Simulation summary

In$_{2}$GaAlSb$_{4}$ [#82] / MGGAC / harmonic mean of the directional hole effective masses: 0.181 mₑ
AuGaSnS$_{4}$ [#82] / PBEsol / bulk modulus B: 36 GPa
Lu [P63/mmc], +2% biaxial strain in the (11-20) plane / PBEsol / cell volume per atom: 28.3 Å3/atom [experiment: unstrained Lu (P63/mmc): volume = 29.69 Å³/atom (diffraction)]
CGe2Pb4Si [I-42m] / PET-MAD-S 1.6 (machine-learned potential) / Debye temperature from elastic constants: 193.9 K
rock-salt PbSe [Fm-3m], -1% biaxial strain in the (110) plane / rVV10 / calculated minimum direct energy gap: 0.316 eV [experiment: unstrained PbSe (rocksalt, Fm-3m): smallest direct gap = 0.29 eV (300 K)]
Zr$_{2}$TaIr [#65] / r2SCAN / cell volume per atom: 19.0 Å3/atom
ZrWNb$_{2}$N$_{4}$ [#156] / OFR2 / electronic density of states near the Fermi level (within about 0.2 eV): 0.403 states/eV per atom
CdScInO4 [Imma] / CAM-B3LYP / calculated band gap: 6.53 eV
Li$_{2}$SrSnSe$_{4}$ [#121] / BLYP / cell volume per atom: 28.3 Å3/atom
Y$_{2}$Sc$_{2}$AlN$_{5}$ [#160], -1% uniaxial strain along [1-100] / PBEsol / cell volume per atom: 11.8 Å3/atom
Al$_{4}$SeS$_{5}$ [#1] / HSE06 / average distance between S and its 2 nearest neighbours: 2.249 Å
Nb$_{5}$Pb [#65] / HSE06 / lowest optical phonon frequency at Γ (imaginary shown as negative): 88.27 cm⁻¹
BaAl$_{2}$PtSi [#107] / PET-OMAD-S (machine-learned potential) / bulk modulus B: 78 GPa
ZnCdO$_{2}$ [#123], +2.4% uniaxial strain along [001] / vdW-DF2 / lowest optical phonon frequency at Γ (imaginary shown as negative): -158.0 cm⁻¹
In$_{2}$Se [#164], -1% biaxial strain in the (11-20) plane / HSEsol / calculated band gap: 0.00 eV
Bi2O2S [Pnnm] / HSE06 / calculated band gap: 1.59 eV
Ta$_{9}$Sn$_{2}$Pb [#12] / HSE06 / cell volume per atom: 18.7 Å3/atom
Nb$_{2}$Pd [#69], -1% biaxial strain in the (100) plane / r2SCAN / cell parameter a: 3.647 Å / unit-cell parameter b: 4.256 Å / c lattice constant: 12.91 Å / density: 9.687 g/cm³ / ⟨d$_{NN}$⟩: 2.778 Å / shortest Nb nearest-neighbour distance: 2.778 Å
InGaSe3 [Cc] / PBEsol / enthalpy of formation: -0.52 eV per atom
Ba$_{4}$TeO$_{3}$ [#221] / LDA (remark: doubtful: it includes the strain energy of another functional's geometry) / enthalpy of formation: -1.98 eV per atom
MgHfCuZn [#44] / HSE06 / calculated band gap: 0.00 eV
L12 Pt$_{3}$Ni [#221], +6.75% shear strain between [110] and [001] / r2SCAN+rVV10 (remark: doubtful: the cells may be in different spin or electronic states, so their differences needn't come from the stated change) / strain energy: 13.71 meV per atom
Ir$_{6}$SiGe [#121] / LDA / cell volume per atom: 13.8 Å3/atom
NaGaO$_{2}$ [#166], +2% biaxial strain in the (0001) plane / r2SCAN (remark: without LO-TO splitting) / highest phonon wavenumber at q = 0 (without LO–TO splitting): 559 cm⁻¹